DFT results

* Zr3Ir (Pm-3n): SOGGA mean atomic volume 19.0 Å^3/atom; vs experiment: Zr3Ir (I-42m): volume 20.59 Å³/atom (diffraction)